DFT results

compound	space group	case	functional	energy of formation [eV/atom]	measured
monoclinic MnOF	P21/c	-	r2SCAN+U	-2.34	-
orthorhombic Ni-Ga compound Ni2Ga	Pnma	spin-unpolarized	r2SCAN	-0.33	-
LiMn2SnS6	P-31m	-	r2SCAN	-0.79	-
orthorhombic lanthanum(III) fluoride	Pmmn	-	r2SCAN	-4.41	LaF3 (P-3c1): formation enthalpy -1699 kJ/mol
orthorhombic lithium hexafluoroplumbate(IV)	Fddd	-	r2SCAN	-2.58	-
CeScSi-type GdTiGe	-	-	PBE	-0.68	-
hexagonal copper(I) chromite	P63/mmc	-	r2SCAN	-1.76	CuCrO2 (delafossite 3R, R-3m): formation enthalpy -670.8 kJ/mol (powder, 298 K, third-law analysis of literature emf data with measured heat capacity)
hexagonal silver niobium selenide (AgNbSe2)	P63mc	-	r2SCAN+rVV10	-0.69	-
CsLi4Cl5	P2/m	-	PBE	-1.82	-
cubic barium strontium telluride (BaSrTe2)	Fm-3m	-	PBE	-1.58	-
orthorhombic iron tin fluoride (FeSn2F7)	Cmcm	-	r2SCAN+U+rVV10	-2.44	-
rhombohedral potassium lutetium vanadium oxide (K6Lu5VO12)	R3m	-	r2SCAN+U	-2.90	-
V7Os5Be4	P2	-	r2SCAN	-0.32	-
tetragonal cobalt titanium selenide (Co3TiSe4)	P-4	-	r2SCAN	-0.57	-
rhombohedral calcium chromium nitride (Ca3CrN3)	R-3	-	r2SCAN	-1.08	-
hexagonal Ba-Pt-Cu-Au compound BaPt3CuAu	P-6m2	-	r2SCAN	-0.54	-
orthorhombic iron fluoride (Fe3F8)	Amm2	-	r2SCAN+U	-2.56	-
Zr2Mo2I5Cl9	P1	-	r2SCAN+U	-1.41	-
hexagonal sodium copper telluride (NaCuTe)	P63/mmc	-	r2SCAN+rVV10	-0.57	-
monoclinic BaCuBSe3	P21/c	-	r2SCAN	-0.89	-
YZnGa	P63/mmc	-	r2SCAN	-0.64	-
hexagonal La-Au-In compound LaAuIn	P-62m	-	r2SCAN	-0.87	-
RbAuBr3	C2/m	-	r2SCAN	-0.99	-
Ti2MnSi2	C2/m	-	r2SCAN	-0.63	-